Simulation summary

| Formula | Symmetry | experimental value | Theory | Remark | ΔHf [eV per atom] |
|---|---|---|---|---|---|
| europium iron garnet (Eu3Fe5O12) | - | - | r2SCAN+D4 | - | -2.35 |
| boron carbide | Cm, No. 8 | B4C (R-3m): formation enthalpy = -17.1 kcal/mol (298 K) | LAK | - | -0.12 |
| zircon-type ytterbium phosphate | - | formation enthalpy = -1937 kJ/mol (powder, 298 K, oxide-melt drop solution calorimetry) | revPBE | - | -2.53 |
| AgPdI3O9 | P-1, No. 2 | - | RPBE | it relaxed far from the starting structure | -0.14 |
| KAsSe2 | Cc | - | PBE+D3 | - | -0.60 |
| chalcopyrite CuAlS2 | I-42d | - | vdW-DF3-opt2 | - | -0.89 |
| RhCeAs | Pnma, No. 62 | - | BLYP | - | -1.12 |
| hexagonal Mn5Si3 | P63/mcm | formation enthalpy = -48 kcal/mol, or -0.26 eV/atom (D88, 298 K) | LAK | - | -0.24 |
| Ni2B | I4/mcm | formation enthalpy = -63.8 kJ/mol (tetragonal, 298 K) | BLYP | - | -0.16 |
| mercurous chloride | I4/mmm, No. 139 | formation enthalpy = -265.22 kJ/mol for Hg2Cl2, or -0.68721 eV/atom (298 K) | SCAN | - | -0.69 |
| full-Heusler InHfPd2 | - | - | SCAN | - | -0.75 |
| coloradoite (mercury telluride) | - | formation enthalpy = -7.6 kcal/mol (298 K) | r2SCAN | - | -0.20 |
| Sn3HgCs2Se8 | P212121, No. 19 | - | PBE | - | -0.62 |
| defect chalcopyrite cadmium thiogallate | - | - | revTPSS | - | -0.68 |
| cotunnite-type barium hydride | - | formation enthalpy = -42.7 kcal/mol, or -0.617 eV/atom (298 K) | PBE0 | - | -0.60 |
| gadolinium cuprate | I4/mmm, No. 139 | - | PBEsol | - | -2.71 |
| 312 MAX phase Ti3GeC2 | - | - | vdW-DF2 | - | -0.73 |
| magnesite (magnesium carbonate) | R-3c, No. 167 | formation enthalpy = -1095.8 kJ/mol, or -2.2714 eV/atom (magnesite, 298.15 K) | r2SCAN | - | -2.22 |
| chromium(III) sulfate | R-3, No. 148 | formation enthalpy = -3025 kJ/mol (298 K) | r2SCAN | - | -1.71 |
| NaAsS2 | P21/c, No. 14 | - | revPBE+D3 | - | -0.67 |
| tetragonal barium molybdate | - | formation enthalpy = -1538 kJ/mol (tetragonal) | r2SCAN+D4 | - | -2.79 |
| Cu3PS4 | Pmn21 | - | LAK | - | -0.41 |
| Bi12SiO20 | I23 | - | PBE | - | -1.35 |
| cerium monosilicide | Pnma, No. 62 | - | vdW-DF3-opt2 | - | -0.62 |